Formula & Space group & System & Theory & Remark & Calculated E$_{g}$ [eV] & observed \\
\hline
PtCdAg$_{2}$ & P4mm & - & DFT-HSE06 & - & 0.00 & - \\
Sc$_{2}$AlF$_{9}$ & P-3m1 & - & GW (G₀W₀@HSE06) & - & 12.08 & - \\
Cu2CdSiSe2Te2 & C2 & - & rev-vdW-DF2 & - & 0.29 & - \\
SrNiZnAl$_{2}$ & I4mm & with the lattice vectors of SrPtZnAl$_{2}$ & HSEsol & - & 0.00 & - \\
ZrAuAl & F-43m & - & rev-vdW-DF2 & - & 0.52 & - \\
AuCuGaAl & Cmme & - & HSE12s+SOC & - & 0.00 & - \\
Rb$_{2}$LiSb & Cmcm & - & HSEsol & - & 1.35 & - \\
TaNb$_{2}$MoP$_{4}$ & Pmm2 & - & DFT-r2SCAN & - & 0.00 & - \\
Sc2GaAlN4 & P4/mmm & - & M08-HX & - & 4.72 & - \\
Y$_{4}$Ir$_{3}$Pd & P4/mmm & - & DFT-r2SCAN & - & 0.00 & - \\
Au$_{5}$In & P-62m & - & TM & - & 0.00 & - \\
Sc$_{2}$AlN$_{3}$ & C2/m & - & DFT-r2SCAN & - & 0.73 & - \\
Mg$_{2}$S$_{3}$O & P2$_{1}$ & - & DFT-HSE06 & - & 2.82 & - \\
hexagonal diamond Si & P63/mmc & -1% uniaxial strain along [0001] & DFT-HSE06 & - & 0.94 & unstrained Si (4-layer polytype, P63/mmc): band gap = 1.2 eV (optical transmission) \\
Fe2AlGe & Fm-3m & - & DFT (LDA) & - & 0.00 & - \\
Cs$_{2}$RbIrH$_{6}$ & Fm-3m & - & DFT-HSE06 & - & 4.10 & - \\
MgSiO3 & Ibam & - & HSE12s & - & 6.46 & MgSiO3 (enstatite, Pbca): band gap = 8.8 eV (300 K, normal-incidence specular reflectance) \\
NdHI2 & P63/mmc & +2.25% shear strain between [11-20] and [0001] & r2SCANh & doubtful: the run may have ended in a false, metastable or unconverged electronic or spin state & 2.09 & - \\
Tl$_{2}$PdHgI$_{6}$ & C2/m & - & PBEsol0 & - & 2.65 & - \\
HfTiN$_{2}$O & I4mm & - & DFT-HSE06 & - & 2.14 & - \\
cubic perovskite BZO & - & - & PBE0 & - & 5.45 & band gap = 5.1 eV (powder, UV-vis diffuse reflectance) \\
bismuth sulfide bromide & P-1 & - & DD-r2SCANH & - & 2.49 & BiSBr (Pnma): band gap = 1.95 eV (experimental value quoted from Springer Materials) \\
Li2PtH6 & Fm-3m & +1.2% biaxial strain in the (001) plane & mTASK & - & 5.25 & - \\
LaRh$_{3}$Al$_{2}$ & P6/mmm & - & DFT-HSE06 & - & 0.00 & - \\
Cu$_{2}$CdGeSe$_{2}$Te$_{2}$ & Fmm2 & - & optPBE-vdW & - & 0.00 & - \\
Ba3SrNb2O9 & P-3m1 & - & BEEF-vdW & - & 3.00 & - \\
Hf$_{2}$ZrVZn$_{2}$Ga$_{2}$ & C222 & - & WC & - & 0.00 & - \\
Rh3PtAl4 & Pmmm & at 6 GPa & HSE12 & - & 0.00 & - \\
Y$_{4}$SbS$_{3}$ & I4/mmm & - & AM05 & - & 0.00 & - \\
MnOsAl & P4/nmm & uniaxial strain ∥ [100]: -2% & DFT-HSE06 & - & 0.00 & - \\
InAuI$_{2}$ & C2/m & - & B1WC & - & 0.79 & - \\
MgCd2SeTe2 & Imm2 & - & DD-RSH-CAM & - & 2.24 & - \\